DFT results

formula & space group & theory & remark & result & expt. \\
\hline
Nb$_{3}$V$_{3}$O$_{8}$ & P$\bar{1}$ & r2SCAN+U & - & elastic shear modulus 114 GPa; Young's modulus 279 GPa & - \\
(02$\bar{2}$1) RhAlSi$_{6}$ surface & R$\bar{3}$ & DFT-r2SCAN & may be polar & surface energy σ 1.24 J/m2 & - \\
Ni$_{5}$GeO$_{4}$(BO$_{3}$)$_{2}$ & Pnma & r2SCAN+U & - & theoretical energy gap 3.44 eV & - \\
Bi$_{3}$SbSe$_{3}$ & P2$_{1}$/m & r2SCAN+rVV10 & - & D$_{calc}$ 7.31 g/cc; energy relative to the most stable decomposition products 80 meV atom⁻¹; cohesive energy (E$_{coh}$) 2.89 eV atom⁻¹ & - \\
SnTe & P63mc & r2SCAN+rVV10 & - & total magnetic moment per atom 0.00 Bohr magnetons per atom & - \\
GaGeAsS & P$\bar{6}$m2 & DD-r2SCANH with spin-orbit coupling & - & DD-r²SCANH direct–fundamental gap difference E$_{g}$,dir − E$_{g}$ 0.21 eV & - \\
NbSbO4 & Pna21 & DFT-HSE06 & - & theoretical energy gap 3.68 eV & band gap 3.1 eV (powder) \\
(010) Be$_{2}$GeSiN$_{4}$ surface & Pc & DFT-r2SCAN & - & ionisation energy 5.71 eV & - \\
Bi$_{12}$TiO$_{20}$ & I23 & G0W0 from r2SCAN, with spin-orbit coupling where it matters, averaged at 300 K, over all directions & - & average electron effective mass m$_{e}$* from G0W0 1.00 mₑ & - \\
Cs$_{2}$PbGe & I4$_{1}$/a & DFT-r2SCAN & - & total magnetic moment per atom 0.00 Bohr magnetons per atom & - \\
strontium chromate(VI) & I4$_{1}$/a & DFT-r2SCAN & - & volume 13.8 Å^3/atom & SrCrO4 (P21/c): volume 14.26 Å³/atom (diffraction) \\
lead metatantalate & C2/c & Boltzmann equation in r2SCAN & - & Wigner coherence term as a fraction of the total lattice thermal conductivity at room temperature (r2SCAN, Boltzmann transport) 9.33 %; κ$_{ph}$ anisotropy ratio (max/min, 300 K, r2SCAN-BTE) 1.74; smallest principal value of the lattice thermal conductivity tensor at room temperature from the Boltzmann transport equation with r²SCAN 2.93 W/mK; average frequency-normalised phonon broadening at room temperature at the r2SCAN level 2.1 %; Tr(κ$_{L}$)/3 (r2SCAN, T = 300 K) 3.97 W/mK & - \\
ReRuB & Cmmm & r2SCAN, with independent particles & - & imaginary part of the film's refractive index at 365 nm 2.88; 365 nm refractive index (RI) of the film 2.60 & - \\
Ti3Nb2C3N2 & P63mc & DFT-r2SCAN & - & total magnetic moment per atom 0.00 Bohr magnetons per atom & - \\
HoMg2S3 & P-3m1 & r2SCAN+rVV10 & - & reflectance contrast between polarisations at 1550 nm 80 points & - \\
MnCoNiSi & F$\bar{4}$3m & DFT-r2SCAN & - & enthalpy of formation -0.46 eV atom⁻¹ & - \\